Task: estimate the GFN1-xTB (tight binding) result for SnGe4Si7 (space group Cm) (+2.25% uniaxial strain along [010], other dimensions held).
Answer: calculated Eg (direct) 0.327 eV

Experimentally, BN (hexagonal layered, P63/mmc) has a smallest direct gap of 6.36 eV (film, 300 K, photocurrent excitation spectroscopy).
Q: What does HSEsol give for c-boron nitride (-2.4% (001) biaxial strain)?
A: The calculated Eg (direct) is 10.49 eV.

In the lab, BaSrTi2O6 (alloy, Pm-3m) shows a smallest direct gap of 3.96 eV (film, optical transmittance).
Q: What does PBE give for BaSrTi2O6 (space group P4/mmm) (+3% biaxial strain in the (001) plane, other dimensions held)?
A: The calculated Eg (direct) is 1.731 eV.

Q: What does HSE06@PBE give for InGa5Al2Se8 (space group No. 156) (+3% (0001) biaxial strain)?
A: The calculated Eg (direct) is 0.909 eV.

When MgZnO2 (alloy, P63mc) is measured, the band gap is 4.5 eV (film).
Q: What does r²SCAN+D3(BJ) give for MgZnO2 (space group C2/m)?
A: The calculated Eg (direct) is 3.238 eV.

Experimentally, C (diamond) has a smallest direct gap of 7.3 eV (E0' transition).
Task: estimate the HSE06@PBE result for 4H-carbon.
Answer: calculated Eg (direct) 6.615 eV

Q: What does GW (G0W0 from PBE) give for AlBN2 (space group No. 156) (-3.6% (0001) biaxial strain)?
A: The calculated Eg (direct) is 6.541 eV.

Task: estimate the LDA result for α-gallium arsenate (+3% (11-20) biaxial strain, out-of-plane dimension fixed).
Answer: calculated Eg (direct) 2.841 eV

Q: What does PBE give for Li6ZnO4 (space group No. 137) (+1.5% (001) biaxial strain, out-of-plane dimension fixed)?
A: The calculated Eg (direct) is 3.441 eV.

Task: estimate the mBJ result for Pb2GeSiO8 (space group No. 35).
Answer: calculated Eg (direct) 0.823 eV

Q: What does GW (G0W0 from PBE) give for cubic perovskite rubidium lead iodide (at the lattice parameters of CsPbI3)?
A: The calculated Eg (direct) is 2.127 eV.

Q: What does PBE0@PBE give for MgSnO2 (space group No. 99)?
A: The calculated Eg (direct) is 3.611 eV.

Task: estimate the LDA result for WMoSSe3 (space group No. 156) (strained +4.5% in shear between [1-100] and [11-20]).
Answer: calculated Eg (direct) 1.404 eV

Task: estimate the LDA result for Y2InN3 (space group No. 164) (-1% [0001] uniaxial strain).
Answer: calculated Eg (direct) 0.790 eV

Task: estimate the PBE0 result for HfSnSSe3 (space group No. 156) (+1% (0001) biaxial strain).
Answer: calculated Eg (direct) 2.699 eV

Task: estimate the mBJ result for NaGeI3 (space group No. 160).
Answer: calculated Eg (direct) 1.394 eV

Q: What does r²SCAN+rVV10 give for Mg2AsBr (space group No. 160)?
A: The calculated Eg (direct) is 0.497 eV.

Task: estimate the PBEsol result for Ge2Bi2SeTe4 (space group No. 8) (+1% (001) biaxial strain).
Answer: calculated Eg (direct) 0.294 eV

Experiment gives unstrained BaTiO3 (Pm-3m) a band gap of 3.41 eV (thermal gap from high-temperature equilibrium conductivity (above 600 C), conductivity minimum vs PO2).
Q: What does GW (G0W0 from PBE) give for cubic barium titanate (+1% [111] uniaxial strain)?
A: The calculated Eg (direct) is 3.026 eV.

Q: What does rev-vdW-DF2 give for Al5BN6 (space group No. 156) (under 2.5 GPa)?
A: The calculated Eg (direct) is 4.328 eV.

Q: What does HSE06@PBE give for ordered Hf0.75Zr0.25O2 (space group No. 115) (+1.5% [100] uniaxial strain)?
A: The calculated Eg (direct) is 6.302 eV.

In the lab, unstrained NaF (Fm-3m) shows a band gap of 11.0 eV.
Task: estimate the GW (G0W0 from PBE) result for rock-salt NaF (space group Fm-3m) (-1% biaxial strain in the (001) plane).
Answer: calculated Eg (direct) 10.99 eV

Task: estimate the PBE+U result for Cs2CuYCl6 (space group No. 225).
Answer: calculated Eg (direct) 3.755 eV

Experimentally, LiNbO3 (R3c) has a smallest direct gap of 3.8 eV (single crystal, optical absorption).
Q: What does HSEsol give for rhombohedral lithium niobate (space group No. 161)?
A: The calculated Eg (direct) is 4.873 eV.

Task: estimate the HSE06@PBE result for InGaAlP3 (space group No. 156) (+2% (10-10) biaxial strain, out-of-plane dimension fixed).
Answer: calculated Eg (direct) 1.772 eV

Task: estimate the PBE+D3(BJ) result for In3Ga4AlTe8 (space group P3m1).
Answer: calculated Eg (direct) 0.386 eV

Task: estimate the LAK result for SnGeSi4 (space group No. 8) (+1.6% [100] uniaxial strain).
Answer: calculated Eg (direct) 0.439 eV

In experiments on unstrained PbCl2 (orthorhombic, Pnma), the band gap is 4.88 eV (298 K).
Task: estimate the WC result for PbCl2 (lead chloride) (space group No. 136) (at the lattice parameters of CaCl2).
Answer: calculated Eg (direct) 2.520 eV

Q: What does HSE06@PBE give for CuPt-ordered InP0.5As0.5?
A: The calculated Eg (direct) is 0.729 eV.

As measured, GeO2 (P3221) has a band gap of 6.6 eV (hexagonal, quartz type).
Task: estimate the HSE03 result for alpha-quartz GeO2 (space group P3221).
Answer: calculated Eg (direct) 4.894 eV

Task: estimate the HSE06@PBE result for Sr2HfZrO6 (space group P4/mmm).
Answer: calculated Eg (direct) 5.682 eV

Measurements on BaSnO3 (Pm-3m) find a smallest direct gap of 3.1 eV (cubic perovskite, single crystal, optical transmission).
Task: estimate the PBEsol result for cubic barium stannate (space group No. 221).
Answer: calculated Eg (direct) 1.351 eV